DFT results

Task: estimate the PBEsol result for a (001) thin film of CaRhSn2 (about 15 Å thick, with In for the outermost Sn).
Answer: theoretical band gap 0.00 eV

Task: estimate the r²SCAN result for a (101) thin film of ZrTiAg (about 10 Å thick, with Zn for the outermost Ag).
Answer: theoretical band gap 0.00 eV

Q: What does HSE06 give for Au3In3Sb (11-20) in #148 (8.3 Å film)?
A: The theoretical band gap is 0.00 eV.

Task: estimate the HISS+SOC result for the (001) surface of BaTiO3 in C2/m (12.1 Å film).
Answer: theoretical band gap 5.76 eV
When bulk BaTiO3 (P4mm) is measured, the band gap is 3.1 eV (powder, diffuse reflectance).